First-principles data

monoclinic Cd2Zn2Se3Te (C2, no. 5), +0.5% biaxial strain in the (001) plane | GGA-PBEsol | mean atomic volume 26.6 Å3/atom
monoclinic C28H20N2O2S2 (P21/c, no. 14), at 0.5 GPa | rVV10 | mean atomic volume 9.5 Å3/atom [observed: C28H20N2O2S2 (P21/c) at ambient pressure: volume = 10.08 Å³/atom (123 K, diffraction)]
SrSnO2Br2 (P4mm) | rev-vdW-DF2 | mean atomic volume 20.8 Å3/atom
hexagonal AlAuB4 (P6/mmm, no. 191) | DFT-LDA | mean atomic volume 9.2 Å3/atom
HgO (P63mc) | MACE-MPA-0 (machine-learned potential) (remark: doubtful: it relaxed to a cell whose proportions differ from the given one's by over 8%) | mean atomic volume 18.7 Å3/atom [observed: HgO (Imm2): volume = 16.13 Å³/atom (diffraction)]
triclinic C8H12S4 (P-1, no. 2), at 4.5 GPa | rVV10 (remark: doubtful: the cell isn't fully relaxed) | mean atomic volume 9.0 Å3/atom
monoclinic Ba4SiI4 (C2/m, no. 12) | PET-MAD-S 1.6 (machine-learned potential) | mean atomic volume 48.4 Å3/atom
hexagonal TiC (P63/mmc, no. 194), at 2 GPa | GFN1-xTB (tight binding) | mean atomic volume 10.3 Å3/atom [observed: TiC (Fm-3m) at ambient pressure: volume = 10.13 Å³/atom (diffraction)]
Ti3TaIn2C2 (P3m1) | GGA-PBEsol | mean atomic volume 14.8 Å3/atom
rhombohedral GeAs2Te4 (R-3m, no. 166), -0.5% biaxial strain in the (0001) plane | rev-vdW-DF2 | mean atomic volume 27.7 Å3/atom
Mg3Y4Ga (P4/mmm) | GGA-PBEsol | mean atomic volume 25.3 Å3/atom
rhombohedral SrVSb2 (R-3m, no. 166) | MACE-MPA-0 (machine-learned potential) (remark: doubtful: it relaxed to a cell whose proportions differ from the given one's by over 8%) | mean atomic volume 27.8 Å3/atom
orthorhombic RbAg3F6 (Cmmm, no. 65) | SevenNet-l3i5 (machine-learned potential) | mean atomic volume 18.1 Å3/atom
orthorhombic OsNi4 (Immm, no. 71) | vdW-DF2 | mean atomic volume 12.5 Å3/atom
trigonal Nb2AgTe4 (P3m1, no. 156) | vdW-DF3-opt2 | mean atomic volume 25.9 Å3/atom
tetragonal InSbTe2 (P4/mmm, no. 123) | MACE-MPA-0 (machine-learned potential) | mean atomic volume 32.0 Å3/atom
cubic MgMnIrPt (F-43m, no. 216) | r²SCAN (remark: not the ground state) | mean atomic volume 14.7 Å3/atom
trigonal Ru4RhNi (P3m1, no. 156), at 2.5 GPa | r²SCAN | mean atomic volume 13.0 Å3/atom
cubic AgTaO3 | GGA-PBEsol | mean atomic volume 12.4 Å3/atom [observed: AgTaO3 (R3c): volume = 12.10 Å³/atom (diffraction)]
CaAu2 (P6/mmm) | PET-OMat-S (machine-learned potential) | mean atomic volume 23.2 Å3/atom [observed: CaAu2 (Imma): volume = 21.88 Å³/atom (diffraction)]
monoclinic La2Fe2SiGe3 (Cm, no. 8) | GGA-PBEsol | mean atomic volume 18.4 Å3/atom
Ti8Co (I4/mmm), at 12 GPa | r²SCAN | mean atomic volume 14.8 Å3/atom
WS2 (P-6m2), at 4.5 GPa | r²SCAN+D3(BJ) | mean atomic volume 18.1 Å3/atom [observed: WS2 (R3m) at ambient pressure: volume = 17.74 Å³/atom (diffraction)]
BaFeSbO6 (P312), spins alternating (10-11) planes | GGA-PBEsol | mean atomic volume 14.5 Å3/atom
Sr3NiBi2O9 (P-3m1) | r²SCAN | mean atomic volume 13.7 Å3/atom
hcp Ar | r²SCAN+rVV10 | mean atomic volume 33.7 Å3/atom
monoclinic Na6Si2O7 (P2/c, no. 13), +1% biaxial strain in the (001) plane | r²SCAN | mean atomic volume 12.9 Å3/atom
monoclinic Ta2WMo6 (C2/m, no. 12) | PET-OMat-S (machine-learned potential) | mean atomic volume 16.3 Å3/atom
wolframite InTaO4 (P2/c), +0.5% biaxial strain in the (001) plane | PET-OMat-S (machine-learned potential) | mean atomic volume 12.6 Å3/atom [observed: unstrained InTaO4 (P2/c): volume = 11.98 Å³/atom (diffraction)]
triclinic SnSi3As4S4 (P1, no. 1) | rev-vdW-DF2 | mean atomic volume 24.1 Å3/atom
rhombohedral YClAt2 (R3m, no. 160) | PET-MAD-S 1.6+D3(BJ) (machine-learned potential) | mean atomic volume 36.6 Å3/atom
trigonal Ta2N (P-31m, no. 162), +0.75% biaxial strain in the (0001) plane | r²SCAN | mean atomic volume 13.4 Å3/atom